Simulation summary

HfPtSi in Pnma, (110) surface, 10.0 Å film by GGA-PBEsol -> mean distance to the closest neighbouring atom 2.494 Å, distance between the top and bottom atomic planes of the slab 9.239 Å, separation of the closest pair of atoms 2.332 Å
Ta2O5 in C2/m, neutral O vacancy (site 3 of 3), 28-atom cell by GGA-PBE -> average outward relaxation of the first-neighbor shell around the defect 0.062 Å, maximum atomic displacement in the host lattice 0.247 Å
pyrite IrO2(110), film thickness 3.4 Å by vdW-DF2 (remark: doubtful: it includes the strain energy of another functional's geometry) -> γ_surf 1.8 J/m²
BiMnSe2I in C2/m by SCAN (remark: doubtful: it includes the strain energy of another functional's geometry) -> E_form -0.6 eV atom⁻¹
beta-La by GGA-PBE -> V/N 37 Å^3/atom; vs experiment: volume 37.30 Å³/atom (diffraction)
ZnPd2La(10-10) in P6_3/mmc, film thickness 11.4 Å by r²SCAN -> electronic density of states near the Fermi level (within about 0.2 eV) 0.455 states/eV per atom
Ge6Se7S5 in P1 by r²SCAN (remark: doubtful: it includes the strain energy of another functional's geometry) -> enthalpy of mixing ΔH_mix from the Fdd2 end members GeSe2 and GeS2 2.163 meV per atom
HfSnS4 in P-3m1, V substituting for Sn, 1 in 4 by PET-OMat-S+D3(BJ) (machine-learned potential) -> substitution energy -0.5 eV
VInLi2Na2O6 in Cm by PET-OMAD-S+D3(BJ) (machine-learned potential) -> G_Hill 12.69 GPa, E_VRH 34.65 GPa, highest zone-center phonon frequency of the computed cell 813.5 cm-1, polycrystalline Poisson's ratio ν (Hill average) 0.366, polycrystalline longitudinal sound velocity 4.303 km s⁻¹, speed of sound (shear waves, polycrystal) 1.980 km s⁻¹
ordered W0.5Mo0.5Co3 in P-6m2 by SevenNet-l3i5 (machine-learned potential) -> bulk modulus 255 GPa
ordered In0.375Ga0.625Sb in Pm, V(Sb)⁰ defect (site 6 of 8), simulation box of 32 atoms by GGA-PBE -> average outward relaxation of the first-neighbor shell around the defect -0.047 Å, maximum atomic displacement in the host lattice 0.991 Å
Ge3Si2C in P3m1 by rSCAN -> electronic density of states near the Fermi level (within about 0.4 eV) 0.077 states/eV per atom